Calculated properties

yttrium hafnium boride YHfB₄ (space group P6/mmm), (2,2) superlattice
functional: WC
N(E) within ~0.4 eV of E_F: 0.231 states/eV per atom

TaRuFeZn intermetallic (space group Imm2)
functional: GGA-PBEsol
N(E) within ~0.4 eV of E_F: 0.909 states/eV per atom
spin polarization near the Fermi level: -41.95 %
max. atomic spin moment m_s: 0.700 Bohr magnetons

hafnium molybdenum nitride HfMoN₂ (space group P6̄)
functional: r²SCAN
N(E) within ~0.4 eV of E_F: 0.193 states/eV per atom

TiMo3Se2Te6 (space group P3m1), +2% uniaxial strain along [1-100]
functional: HSE
N(E) within ~0.4 eV of E_F: 0.122 states/eV per atom

CoPt (space group Pmma)
functional: TM
remark: not the ground state
N(E) within ~0.4 eV of E_F: 0.995 states/eV per atom
max. atomic spin moment m_s: 1.999 Bohr magnetons
lab value: CoPt (P4/mmm): ordered moment = 1.7 μB (powder, for Co, neutron diffraction)

Sr₂CaIn₃Bi₆ intermetallic (space group C2/m)
functional: GGA-PBEsol
N(E) within ~0.4 eV of E_F: 0.452 states/eV per atom
ω_max(Γ) of the simulation cell: 153.6 cm^-1
mixing energy relative to SrInBi₂ and CaInBi₂ in the P4/mmm structure: 0.527 meV per atom

cadmium lead selenide Cd₃PbSe₄ (space group Pm3̄m)
functional: DFT-LDA
N(E) within ~0.4 eV of E_F: 0.166 states/eV per atom

MgInZr₈Ag₂ intermetallic (space group I4/mmm), constrained to the MgInZr₈Cu₂ lattice
functional: HISS
N(E) within ~0.4 eV of E_F: 0.481 states/eV per atom